Computed values

[optB88-vdW] Ca4PCl5 (space group C2/m) (remark: doubtful: it includes the strain energy of another functional's geometry): E_f = -2.39 eV/atom
[HSE06+D3(BJ)] Sc3AsS2Se4 (space group Cm), +0.75% uniaxial strain parallel to [010]: calculated Eg^dir = 1.569 eV, E_strain = 0.422 meV atom⁻¹, uniaxial stress (+ tensile, − compressive) = 0.831 GPa
[B1WC] ordered GaAs0.75Sb0.25 (space group P3m1): calculated Eg = 0.22 eV; vs experiment: GaAs0.75Sb0.25 (alloy, F-43m): band gap = 1.08 eV (film, 300 K, photoemission)
[SevenNet-l3i5 (machine-learned potential)] SrLaAg2Ga2 (space group P-3m1): lowest Γ-point phonon frequency excluding acoustic modes (imaginary reported as negative) = 66.29 cm^-1
[HSE06] chalcostibite CuSbS2, -2.4% uniaxial strain parallel to [010]: cell volume per atom = 20.8 Å^3/atom; vs experiment: unstrained CuSbS2 (Pnma): volume = 20.70 Å³/atom (diffraction)
[optB86b-vdW] TiSnSe4 (space group P-3m1): E_f = -0.72 eV/atom
[MS-B86bl] Y3GaAlN5 (space group I4mm): E_f = -0.95 eV/atom
[PET-OMat-S (machine-learned potential)] RhPt4Au4 (space group I4/mmm): θD from the mean sound velocity = 197.8 K
[r²SCAN+rVV10] ordered Sn2Se0.5S2.5 (space group Pm): density = 5.026 g/cm^3, ⟨dNN⟩ = 2.653 Å, a = 6.713 Å, unit cell dimension b = 3.874 Å, c = 9.340 Å, lattice angle β of the conventional cell = 103.8 degrees
[SevenNet-0 (machine-learned potential)] Ba4SbBiO (space group I4mm): C44 = 11.20 GPa, Hill-averaged Poisson ratio = 0.328, longitudinal sound velocity vl (polycrystalline) = 2.907 km s⁻¹, transverse acoustic velocity vT in polycrystalline form = 1.472 km s⁻¹, θD from the mean sound velocity = 145.8 K
[PET-OMAD-S (machine-learned potential)] Rh2PtAl3 (space group P4/mmm) (remark: without LO-TO splitting): maximum zone-center phonon frequency (no LO-TO splitting) = 355 cm^-1
[PBEsol] Ga (space group Cmcm), at 6 GPa: cell volume per atom = 16.8 Å^3/atom; vs experiment: Ga (Cmcm) at ambient pressure: volume = 18.68 Å³/atom (257 K, diffraction)
[PBEsol] ordered Sr0.5Ca0.5La2InN (space group I4/mmm), +3.6% uniaxial strain parallel to [110] (remark: without LO-TO splitting): maximum zone-center phonon frequency (no LO-TO splitting) = 381 cm^-1
[r2SCAN] KPd2H (space group Fd-3m): density = 6.104 g/cm^3, ⟨dNN⟩ = 2.180 Å, a = 8.196 Å, average nearest-neighbor distance at the 20-coordinate K site = 3.458 Å
[HSE06+D3] NO2 (space group Im-3): lowest Γ-point phonon frequency excluding acoustic modes (imaginary reported as negative) = 50.63 cm^-1
[PET-OMAD-S+D3(BJ) (machine-learned potential)] Al2BAs3 (space group I-4m2), biaxial ε∥ = -0.75%, (001) plane: average lattice thermal conductivity at 300 K = 38.56 W m-1 K-1, lattice thermal conductivity perpendicular to the c axis at 300 K = 45.51 W m-1 K-1, average κL at 300 K (isotopically pure) = 39.00 W m-1 K-1